DFT (PBE) run on ilmenite-type SnMnO3 finished: cell length a = 5.419 angstrom, cell parameter along the c axis = 14.65 angstrom; vs experiment: a = 5.359, c = 14.505 Å (diffraction)
DFT (PBE) run on monoclinic SnMg2GeN4 (Pc), carbon substitutional on nitrogen (C_N) (site 4 of 4), with 12.5% carbon finished: cell length a = 5.446 angstrom, length of lattice vector b = 6.877 angstrom, cell parameter along the c axis = 5.744 angstrom, doped-site bond distance d_avg, averaged over the 4 nearest neighbours = 2.158 angstrom, volume change per atom = 2.050 %
DFT (PBE) run on Mg3Cd3S3Te2Se (P31m) finished: cell length a = 7.514 angstrom, cell parameter along the c axis = 7.024 angstrom
DFT (PBEsol) run on rhombohedral AlGaP2 (R3m), tellurium substitutional on phosphorus (Te_P) (next to 3 Al and 1 Ga), in-plane biaxial strain of +4.5%, (0001) orientation (pseudocubic {111}), 1-in-14 substitution finished: cell length a = 4.031 angstrom, cell parameter along the c axis = 18.57 angstrom, doped-site bond distance d_avg, averaged over the 4 nearest neighbours = 2.706 angstrom, volume change per atom = 0.396 %
r2SCAN meta-GGA run on hexagonal TlScS2 (P63/mmc), calcium substitutional on thallium (Ca_Tl), substitution level 1/8 finished: cell length a = 3.772 angstrom, cell parameter along the c axis = 14.98 angstrom, doped-site bond distance d_avg, averaged over the 6 nearest neighbours = 2.972 angstrom, volume change per atom = -0.611 %
DFT (PBEsol) run on monoclinic Al2Ga3N5 (Cm), oxygen substitutional on nitrogen (O_N) (site 4 of 5), with 6.67% oxygen finished: cell length a = 10.48 angstrom, length of lattice vector b = 3.153 angstrom, cell parameter along the c axis = 7.739 angstrom, doped-site bond distance d_avg, averaged over the 4 nearest neighbours = 2.003 angstrom, volume change per atom = 0.960 %
DFT (PBE) run on tetragonal RuLaSi3 (I4mm) finished: cell length a = 4.279 angstrom, cell parameter along the c axis = 9.993 angstrom, density = 5.886 g/cm^3, mean distance to the closest neighbouring atom = 2.533 angstrom, shortest interatomic distance d_min = 2.379 angstrom; vs experiment: a = 4.263, c = 9.944 Å (BaNiSn3-type tetragonal, powder X-ray diffraction)
DFT (PBEsol) run on rhombohedral Ge3Si11 (R3m) finished: cell length a = 3.874 angstrom, cell parameter along the c axis = 66.34 angstrom
DFT (PBE) run on CuPt-ordered Ga2PAs (R3m) finished: cell length a = 3.977 angstrom, cell parameter along the c axis = 19.76 angstrom
DFT (PBEsol) run on Au2PdSn3 (P-3m1), Zn substituting for Pd, 25% Zn finished: cell length a = 4.256 angstrom, cell parameter along the c axis = 16.52 angstrom, doped-site bond distance d_avg, averaged over the 8 nearest neighbours = 2.759 angstrom, volume change per atom = 0.945 %
DFT-LDA run on BN, aluminum substitutional on boron (Al_B) in a sheet, substitution level 1/16 finished: cell length a = 2.507 angstrom, thickness excluding van der Waals radii = 1.036 angstrom, doped-site bond distance d_avg, averaged over the 3 nearest neighbours = 1.720 angstrom, relative change in area per atom = 1.632 %
PBE+D3(BJ) run on shcherbinaite (V2O5) finished: cell length a = 3.551 angstrom, length of lattice vector b = 11.64 angstrom, cell parameter along the c axis = 4.356 angstrom, density = 3.355 g/cm^3, mean distance to the closest neighbouring atom = 1.702 angstrom, mean interlayer distance = 4.356 angstrom; vs experiment: a = 3.571, b = 11.544, c = 4.383 Å (diffraction, on the paper's own axes), density 3.36 g/cm³ (shcherbinaite, synthetic)
DFT (PBEsol) run on InSn (Pm-3m) finished: cell length a = 3.734 angstrom
DFT (PBE) run on orthorhombic CuAgS (Cmcm), cobalt substitutional on copper (Co_Cu), (001)-oriented, in-plane biaxial strain of +1.5%, 1 of 8 sites doped finished: cell length a = 4.033 angstrom, length of lattice vector b = 6.940 angstrom, cell parameter along the c axis = 8.381 angstrom, doped-site bond distance d_avg, averaged over the 3 nearest neighbours = 2.310 angstrom, volume change per atom = 0.322 %
DFT (PBEsol) run on AgCuGa2Se4 (I-4) finished: cell length a = 5.727 angstrom, cell parameter along the c axis = 11.17 angstrom
DFT (PBEsol) run on SrZn2P2 (P-3m1), As substituting for P, 1 in 12 finished: cell length a = 4.055 angstrom, cell parameter along the c axis = 7.022 angstrom, doped-site bond distance d_avg, averaged over the 4 nearest neighbours = 2.523 angstrom, volume change per atom = 0.815 %